DFT results

CdSb₂ in Pna2₁, no spin
functional: r2SCAN+rVV10
mean atomic volume: 35.3 A^3/atom

Zr₂Fe₃Si in P6₃/mmc
functional: PBEsol
mean atomic volume: 13.8 A^3/atom

CoVWN₄ in Pmma
functional: r2SCAN
mean atomic volume: 9.7 A^3/atom

HfTa₂Sn₃ in P2₁2₁2₁
functional: r2SCAN
mean atomic volume: 20.7 A^3/atom

rock-salt BaSe in Fm-3m, no spin
functional: r2SCAN
mean atomic volume: 36.7 A^3/atom
experiment: BaSe (Fm-3m): volume = 35.94 Å³/atom (diffraction)

Nb₄Si in R3̄
functional: PBEsol
mean atomic volume: 16.5 A^3/atom

V₅SiO₈ in F4̄3m
functional: r2SCAN+U
mean atomic volume: 10.4 A^3/atom

CoRu₂S₆ in P6₃/mcm
functional: r2SCAN+rVV10
mean atomic volume: 16.5 A^3/atom

CaCu₂MnTc₄O₁₂ in Immm
functional: r2SCAN+U
mean atomic volume: 10.7 A^3/atom

CsCr₂OsO₆ in P6₃22
functional: r2SCAN+U
mean atomic volume: 16.5 A^3/atom

VCr₄Sb₅ in P6₃/mmc
functional: r2SCAN
mean atomic volume: 20.9 A^3/atom

Co₂RhSb₃ in Immm
functional: r2SCAN+rVV10
mean atomic volume: 17.4 A^3/atom

Au₅SbS₄ in P1̄
functional: r2SCAN+rVV10
mean atomic volume: 22.5 A^3/atom

LaCr₃Sn in Pmma
functional: r2SCAN
mean atomic volume: 20.6 A^3/atom

FeRhIn6 in Pmn21
functional: r2SCAN
mean atomic volume: 21.9 A^3/atom

Zr₂N₂Te in P3̄m1
functional: r2SCAN+rVV10
mean atomic volume: 16.6 A^3/atom

MnCd in Pm3̄m
functional: r2SCAN
mean atomic volume: 18.2 A^3/atom

Mn3O2(OH)2 in I213
functional: r2SCAN+U
mean atomic volume: 11.8 A^3/atom

RhRu2O6 in Cmmm
functional: r2SCAN
mean atomic volume: 10.4 A^3/atom

ScMnAl in P4/nmm
functional: r2SCAN+rVV10
mean atomic volume: 18.6 A^3/atom

BaRuI6 in P-1
functional: r2SCAN
mean atomic volume: 38.5 A^3/atom

Sr₅ZnSb₄ in R3, no spin
functional: r2SCAN
mean atomic volume: 33.5 A^3/atom

CaZr₂CN₂ in P3̄m1
functional: r2SCAN
mean atomic volume: 13.2 A^3/atom

CuMg₃SbF₅ in Amm2
functional: r2SCAN+rVV10
mean atomic volume: 14.9 A^3/atom

HfCuAg₂ in P4mm
functional: r2SCAN
mean atomic volume: 17.0 A^3/atom

PtAgC in P3̄
functional: r2SCAN
mean atomic volume: 14.2 A^3/atom

Mn₂Pd₂Al in I4/mmm
functional: r2SCAN
mean atomic volume: 14.5 A^3/atom

Zr₂Mo₃Si₄ in Pnma
functional: r2SCAN
mean atomic volume: 15.6 A^3/atom

Ra₂BaIrO₆ in I4/m
functional: r2SCAN
mean atomic volume: 17.0 A^3/atom

AgPtSe₂ in P2₁/m
functional: r2SCAN+rVV10
mean atomic volume: 20.1 A^3/atom

HoOCl (holmium oxychloride) in Pmmn
functional: r2SCAN+rVV10
mean atomic volume: 21.2 A^3/atom
experiment: HoOCl (P4/nmm): volume = 16.68 Å³/atom (diffraction)

LaMnO3 in P63cm
functional: r2SCAN+U
mean atomic volume: 14.3 A^3/atom
experiment: LaMnO3 (Pnma): volume = 12.24 Å³/atom (298 K, diffraction)